First-principles data

MACE-MPA-0+D3(BJ) (machine-learned potential) run on In7N2P3As2 (Cm, no. 8) finished: volume = 23.1 Å³ per atom
DFT (PBEsol) run on ordered Hf0.5Zr0.5Se2 (Pmmn, no. 59) finished: density = 7.020 g/cm³, mean distance to the nearest neighbour = 2.660 Å, lattice constant a = 4.572 Å, lattice constant b = 4.573 Å, lattice constant c = 13.25 Å, mean distance from the Se site to its 2 nearest neighbours = 2.661 Å
DFT (PBEsol) run on tetragonal PbTiO3 (P4mm), +1.6% uniaxial strain along [110] finished: lowest optical phonon at the zone centre (negative if imaginary) = 73.04 cm⁻¹, mean electronic relative permittivity = 7.369, long-wavelength refractive index (mean over directions) = 2.715; vs lab value: unstrained PbTiO3 (P4mm): electronic permittivity = 6.25; unstrained PbTiO3 (tetragonal, P4mm): refractive index = 2.75 (at 589 nm)
SCAN run on B1 potassium iodide, at 8 GPa finished: volume = 32.8 Å³ per atom; vs lab value: KI (Fm-3m) at ambient pressure: volume = 44.09 Å³/atom (diffraction)
DFT (LDA) run on Sr2MnO4 (I4/mmm, no. 139), +3.38% shear strain between [100] and [001] finished: largest spin moment on one atom = 2.398 μB, energy relative to the unstrained cell = 3.190 meV/atom, shear stress = 2.490 GPa; vs lab value: unstrained Sr2MnO4 (K2NiF4 type, I4/mmm): ordered moment = 2.42 μB (for Mn, along c, neutron diffraction)
HSE06@PBE run on ordered CdSe0.75Te0.25 (P3m1, no. 156) finished: calculated smallest direct gap = 0.830 eV
PET-OMat-S (machine-learned potential) run on TaNb3As2P2 (Cm) finished: shear modulus (Hill average) = 98.34 GPa, Young's modulus (Hill average) = 248.8 GPa, Poisson's ratio (Hill average) = 0.265, longitudinal speed of sound in a polycrystal = 6.117 km/s, transverse speed of sound in a polycrystal = 3.459 km/s, elastic Debye temperature = 445.8 K
PBE+D3(BJ) run on B1 zinc monoxide finished: volume = 9.9 Å³ per atom; vs lab value: ZnO (P63mc): volume = 11.90 Å³/atom (293 K, diffraction)
DFT (PBEsol) run on wurtzite gallium mononitride, +1.2% uniaxial strain along [1-100] (remark: without LO-TO splitting) finished: highest zone-center phonon = 674 cm⁻¹; vs lab value: unstrained GaN (P63mc): highest zone-centre phonon = 692 cm⁻¹ (300 K, inelastic x-ray scattering)
optB88-vdW run on β-quartz germanium oxide, at 12 GPa finished: hole mass (harmonic mean over directions) = 2.342 m_e
revPBE run on Ti3CN2 (I4/mmm) finished: density of states within about 0.2 eV of the Fermi level = 0.347 states/eV per atom
optB88-vdW run on SbS2 (C2/c) finished: volume = 24.4 Å³ per atom
DFT (r2SCAN) run on AgCuPdSn (R3m) finished: calculated band gap = 0.00 eV
DFT (PBEsol) run on MgZnO2 (Cm), +0.5% biaxial strain in the (010) plane finished: longest distance from Zn to its first shell of neighbours = 2.001 Å, strain normal to the (010) plane = -0.527 %
DFT (PBEsol) run on PdPtCo2O4 (C2/m, no. 12), -1.5% biaxial strain in the (100) plane finished: density of states within about 0.2 eV of the Fermi level = 0.200 states/eV per atom, mean in-plane stress, positive in tension = -6.735 GPa
PBE+D3(BJ) run on GeSi3C3Sn (P3m1, no. 156), +0.8% uniaxial strain along [11-20] finished: volume = 14.1 Å³ per atom